Computed values

Ca3SiO5 (C3S) in #140 / rigid-ion Morse (force field) / volume 12.3 Å³/atom [measured: Ca3SiO5 (Cm): volume 13.36 Å³/atom (diffraction)]
Nb2P in Pnma / PET-OMat-S (machine-learned potential) / volume 16.1 Å³/atom [measured: Nb2P (Pmma): volume 15.89 Å³/atom (diffraction)]
Ge1 P4 Pb1 Zn2 in #82 / GGA-PBEsol / volume 21.6 Å³/atom
K-Pb compound KPb3 in #166 / r2SCAN meta-GGA / volume 33.8 Å³/atom
Sr-Ni-Pd-Sn compound SrNiPdSn2 in #129 / GGA-PBEsol / volume 21.6 Å³/atom
C6 Ge1 Si5 in #156 / GFN1-xTB (tight binding) / volume 11.9 Å³/atom
Au-Ni-Sn compound Au2NiSn in #129 / vdW-DF-C09 / volume 16.8 Å³/atom
Pd-Zn compound Pd5Zn3 in #65, -3% (010) biaxial strain / r2SCAN meta-GGA / volume 14.0 Å³/atom
C4H12Al2B12Cl12 in #14, under 3 GPa / vdW-DF-cx / volume 12.7 Å³/atom [measured: C4H12Al2B12Cl12 (P21/c) at ambient pressure: volume 15.47 Å³/atom (100 K, diffraction)]
BeGa2Te4 (beryllium gallium telluride) in #82, -1% (001) biaxial strain / HSE06 hybrid DFT / volume 28.3 Å³/atom
Sc-Zr-Au compound Sc4ZrAu in #123 / r²SCAN+SOC / volume 23.0 Å³/atom
Mg2V2O7 (magnesium pyrovanadate) in #2, +1% strain applied along the [010] axis / r²SCAN+rVV10 / volume 12.0 Å³/atom [measured: unstrained Mg2V2O7 (P-1): volume 12.13 Å³/atom (diffraction)]
MgLaAlO4 in Aem2 / GGA-PBEsol / volume 13.0 Å³/atom
KNbSe2 (potassium niobium selenide) in #194 / DFT-LDA / volume 21.5 Å³/atom [measured: volume 22.34 Å³/atom (diffraction)]
CoPt in Pmma, at 20 GPa / PET-OMat-S (machine-learned potential) / volume 12.2 Å³/atom [measured: CoPt (P4/mmm) at ambient pressure: volume 13.34 Å³/atom (diffraction)]
AuCl3 in P21/c, at 8 GPa / HSE06+D3 / volume 20.4 Å³/atom [measured: AuCl3 (P21/c) at ambient pressure: volume 26.81 Å³/atom (diffraction)]